compound & space group & system & functional & remark & result & experimental value \\
\hline
TiCoO$_2$Br$_2$ & - & nanosheet, +1% in-plane uniaxial strain perpendicular to the shortest lattice vector & DFT-LDA & - & net magnetic moment μ 0.50 μ_B/atom & - \\
Co$_4$NbTi & R$\bar{3}$m, no. 166 & - & DFT-LDA & doubtful: it includes the strain energy of another functional's geometry & formation energy -0.32 eV/atom & - \\
GaAl$_4$InN$_6$ & P3m1, no. 156 & - & PET-OMat-S (machine-learned potential) & - & elastic tensor component C$_{44}$ 93.30 GPa & - \\
ZnCd$_2$MgTe$_4$ & Cm, no. 8 & - & TPSS & - & effective mass of electrons 0.11 m_0 & - \\
WS$_3$ & P4/nmm, no. 129 & under 1.5 GPa pressure & GFN1-xTB (tight binding) & doubtful: it relaxed to a cell whose proportions differ from the given one's by over 8% & mean atomic volume 25.8 Å³/atom & - \\
Mg$_2$SeTe & Pmn2$_1$, no. 31 & - & PBEsol+D3 & - & formation energy -1.01 eV/atom & - \\
Bh-ordered PtCo & - & under 2 GPa pressure & LAK & - & net magnetic moment μ 1.20 μ_B/atom & PtCo (tetragonal, P4/mmm) at ambient pressure: saturation moment per atom 1.18 μB \\
Zn$_2$SSe & R3m, no. 160 & - & DFT (PBE) & - & lattice parameter along the a axis 3.949 angstrom; lattice parameter c 19.37 angstrom; crystal density 4.604 g/cm3; mean nearest-neighbour (NN) spacing 2.388 angstrom & - \\
SnO & Pmn2$_1$, no. 31 & - & rev-vdW-DF2 & - & lattice parameter along the a axis 3.365 angstrom; unit cell dimension b 5.860 angstrom; crystal density 5.878 g/cm3; mean nearest-neighbour (NN) spacing 2.149 angstrom & SnO (romarchite, P4/nmm): density 6.398 g/cm³ (X-ray density) \\
LiFeO2 & R3m & - & MACE-MPA-0 (machine-learned potential) & not the ground state; without LO-TO splitting & maximum zone-center phonon frequency (no LO-TO splitting) 512 cm⁻¹ & - \\
Nb$_2$TiCN$_2$ & Imm2, no. 44 & +2.25% strain applied along the [001] axis & PET-OMAD-S (machine-learned potential) & - & energy difference ΔE with respect to the unstrained lattice 5.592 meV per atom; stress along the uniaxial loading direction (positive for tension) 7.734 GPa & - \\
CdCl2-type NiCl$_2$ & - & ε$_{biax}$ = -3% in the (0001) plane & MACE-MPA-0+D3(BJ) (machine-learned potential) & without LO-TO splitting & maximum zone-center phonon frequency (no LO-TO splitting) 266 cm⁻¹ & - \\
rocksalt NaBr & - & - & DFT (PBEsol) & - & effective mass of electrons 0.31 m_0 & - \\
BaPd2Sb2 & P4/mmm & -1% biaxial strain in the (001) plane & DFT (PBEsol) & - & mean atomic volume 24.4 Å³/atom & - \\
Sn$_4$Ru$_6$YLa & P6/mmm, no. 191 & - & BLYP & - & formation energy -0.06 eV/atom & - \\
Zn$_5$MgS$_4$Te$_2$ & P3m1, no. 156 & - & GLLB-SC & - & effective mass of electrons 0.19 m_0 & - \\
PdPtFe$_6$ & P4/mmm, no. 123 & - & PET-OMat-S (machine-learned potential) & - & formation energy -0.01 eV/atom & - \\
TiZr$_2$HfO$_8$ & C222, no. 21 & - & rev-vdW-DF2 & - & mean atomic volume 13.6 Å³/atom & - \\
CdH2O2 & P-3m1 & - & rev-vdW-DF2 & - & mean atomic volume 10.0 Å³/atom & CdH2O2 (Cm): volume 9.85 Å³/atom (diffraction) \\
Zn$_8$S$_5$Se$_3$ & P3m1, no. 156 & +1% strain applied along the [1$\bar{1}$00] axis & DFT (PBEsol) & - & effective mass of electrons 0.14 m_0 & - \\
SnScSbTe4 & - & sheet & PW91 & doubtful: it includes the strain energy of another functional's geometry & formation energy -0.54 eV/atom & - \\
tetragonal CsO$_2$ & - & under 2 GPa pressure & revPBE & - & mean atomic volume 23.7 Å³/atom & CsO2 (I4/mmm) at ambient pressure: volume 24.55 Å³/atom (diffraction) \\
wurtzite HgTe & - & - & DFT-LDA & - & G$_{Hill}$ 11.74 GPa; polycrystalline Young's modulus (Hill) 32.92 GPa; elastic tensor component C$_{33}$ 81.84 GPa; elastic tensor component C$_{44}$ 10.41 GPa; transverse elastic wave velocity in the polycrystal 1.184 km/s; Debye temperature Θ$_D$ from the average sound velocity 125.0 K & HgTe (F-43m): shear modulus 14.7 GPa, Young's modulus 39.4 GPa (290 K, Hill average from single-crystal stiffnesses); HgTe (sphalerite, F-43m): Debye temperature 142 K (0 K) \\
CuSnO2 & - & sheet & MACE-MPA-0 (machine-learned potential) & - & formation energy -0.97 eV/atom & - \\